DFT results

Crystal	Space group	Case	Method	Remark	Result	experiment
CeRhAs	Pnma	-	PBE+D3, Reuss's bound, as under hydrostatic pressure	-	bulk modulus 98 GPa	bulk modulus = 70 GPa (250 K, synchrotron powder XRD in a diamond anvil cell to 2.5 GPa)
iron(II) bromide (FeBr2)	P-3m1	-	DFT-r2SCAN	-	net magnetization 1.33 μ_B/atom	saturation moment per atom = 1.416 μB (in a saturating field, 4.2 K, magnetization above the metamagnetic transition at 3.15 T)
rock-salt sodium bromide	Fm-3m	-	r2SCAN0	-	volume per atom 26.2 Å3/atom	volume = 26.64 Å³/atom (diffraction)
Au1 Hf2	I4/mmm	-	DFT-r2SCAN	-	a 3.227 Å; length of lattice vector c 11.674 Å	a = 3.231, c = 11.606 Å (C11b)
aragonite CaCO3	Pnma	on the r2SCAN structure	r2SCAN with independent particles and r2SCAN's gap, at 589 nm	-	index of refraction 1.74; n_max − n_min 0.212	refractive index = 1.632 (aragonite, at 589 nm, mean over directions), size of the birefringence = 0.156 (aragonite, at 589 nm)
B20 FeGe	P213	-	MS2	-	volume per atom 12.1 Å3/atom	volume = 12.89 Å³/atom (diffraction)
KTP-type thallium titanyl phosphate	-	-	HSEsol	-	theoretical direct band gap 4.02 eV	-
Co2 Na7 O6	C2/c	-	PBE0	-	theoretical direct band gap 3.22 eV	-
Au2 Ge2 La1	I4/mmm	-	HSEsol	-	a 4.430 Å; length of lattice vector c 10.345 Å	a = 4.422, c = 10.45 Å (ThCr2Si2-type tetragonal, 300 K, powder XRD)
NaB15	Imma	-	r2SCAN+D3	-	formation energy from the elements -0.08 eV/atom	-
filled skutterudite CaFe4Sb12	-	-	r2SCAN+D3	-	volume per atom 22.4 Å3/atom	-
B1 lithium chloride	-	-	RPBE	of the electrons alone, at long wavelengths	index of refraction 1.68; n_max − n_min 0.000	refractive index = 1.662 (at 589.3 nm, immersion method)
alpha-magnesium bismuthide	P-3m1	-	r2SCAN0	-	formation energy from the elements -0.41 eV/atom	formation enthalpy = -155 kJ/mol, or -0.321 eV/atom (La2O3 type (D5_2), 298 K)
tantalum trichloride (TaCl3)	C2/m	-	DFT (LDA)	-	net magnetization 0.00 μ_B/atom	-
Ta5Ge3	I4/mcm	-	DFT-r2SCAN	-	volume per atom 16.5 Å3/atom	-
helvite (Be3Mn4Si3O12S)	-	-	PBE+D3	D3 may have made this false	bulk modulus 116 GPa	bulk modulus = 111 GPa (helvite, single crystal, single-crystal compression)
Ni3TeO6	R3	-	vdW-DF-cx	-	net magnetization 0.20 μ_B/atom	-
rutile ZnF2	P42/mnm	-	B3LYP	-	volume per atom 12.0 Å3/atom	volume = 11.56 Å³/atom (293 K, diffraction)
Cu2 La1	P6/mmm	-	DFT-PBEsol	-	formation energy from the elements -0.17 eV/atom	-
chalcocyanite (copper sulfate)	-	-	optB88-vdW	-	a 8.464 Å; lattice constant b 6.683 Å; length of lattice vector c 4.901 Å	a = 8.396, b = 6.676, c = 4.827 Å (single crystal, 100 K, single-crystal X-ray diffraction, on the paper's own axes)
γ-Ge3N4	Fd-3m	-	LAK	-	formation energy from the elements 0.02 eV/atom	Ge3N4 (phase not stated): formation enthalpy = -65.3 kJ/mol (298 K)
CeVO4	I41/amd	-	rVV10	-	spin moment per Ce atom 0.74 μ_B	-
C	Fd-3m	-	PET-MAD, harmonic, on a structure that the potential relaxed and DFT didn't	the same as without the splitting, since it has no polar mode	highest zone-centre mode frequency (LO/TO splitting included) 1262 1/cm	zone-centre LO phonon = 39.9 THz, or 1330 cm⁻¹ (diamond, 300 K, TO and LO degenerate at zone centre, Raman spectroscopy)
cubic CsPbCl3	Pm-3m	-	LAK	-	a 5.715 Å	a = 5.605 Å (diffraction)